DFT results

[HSE12] IrNiAg₃Ru₂ in Cm: theoretical E_gap = 0.00 eV
[HLE16] N in P21, at 1 GPa: theoretical E_gap = 7.52 eV [experiment: N2 (Pa-3): optical gap = 8.5 eV (film, 6 K, VUV absorption)]
[HSE06] HfPdAg in I4mm, +0.5% uniaxial strain along [110]: theoretical E_gap = 0.00 eV
[PBEsol] Sc₆Ru₄FeCo in P4/mmm: theoretical E_gap = 0.00 eV
[r2SCAN-L] Ru₃Co₂ in I4/mmm, +2.4% uniaxial strain parallel to [001]: theoretical E_gap = 0.00 eV
[revPBE0] orthorhombic KNbO₃ (remark: doubtful: a reported test of magnetic order or of stability may not show what is said of it): theoretical E_gap = 4.35 eV
[r2SCAN+D3(BJ)] NbMoSe₄ in P3̄m1, +0.75% uniaxial strain parallel to [112̄0]: theoretical E_gap = 0.00 eV
[HSE06] lithium niobite (LiNbO₂), -1.5% uniaxial strain parallel to [11̄00]: theoretical E_gap = 2.36 eV
[HSE06] CuAuSn in I4/mmm: theoretical E_gap = 0.00 eV
[evGW0@PBEsol] Sc₅GaN₆ in C2/m, +1% biaxial strain parallel to (001): theoretical E_gap = 1.68 eV
[WC] KNaMnH₆ in F4̄3m: theoretical E_gap = 2.22 eV
[HSE06] CaMnAsH in P4/nmm, pressure: 15 GPa: theoretical E_gap = 0.00 eV
[HSE06] Na₂GeSSe₂ in Cmc2₁: theoretical E_gap = 2.87 eV
[r²SCAN] Ta₂V₃W in R3̄m, -2% biaxial strain parallel to (112̄0): theoretical E_gap = 0.00 eV
[HSE06] trigonal BaSi₂, -0.75% biaxial strain parallel to (112̄0): theoretical E_gap = 0.00 eV [experiment: unstrained BaSi2 (orthorhombic): band gap = 1.3 eV (polycrystal, resistivity vs temperature)]
[r2SCAN0] HfSn₂PtSe₈ in P3m1: theoretical E_gap = 1.49 eV
[r2SCAN+D3(BJ)] SbNO2F6 in Cmmm, at 2 GPa: theoretical E_gap = 4.16 eV
[DSH] CuN3 in I41/amd: theoretical E_gap = 2.62 eV [experiment: CuN3 (I41/a): band gap = 4.17 eV]
[HSE06] Pb₂CSn in Ama2, +0.5% biaxial strain parallel to (001): theoretical E_gap = 0.00 eV
[MS1] Ca₃La₆BC₂Ga₃ in C2/m: theoretical E_gap = 0.00 eV
[PBEsol] Ti2Rh in I4/mmm, at 10 GPa: theoretical E_gap = 0.00 eV [experiment: Ti2Rh (phase not stated) at ambient pressure: band gap = 0 eV (a metal, no gap)]
[M06-SX] PI5 in P4/nmm, at 4 GPa: theoretical E_gap = 0.00 eV
[HSE06] Ru₇IrNi₂ in P3m1: theoretical E_gap = 0.00 eV
[r²SCAN] GaIn3AlN5 in R3m, -2.25% uniaxial strain along [11-20]: theoretical E_gap = 0.35 eV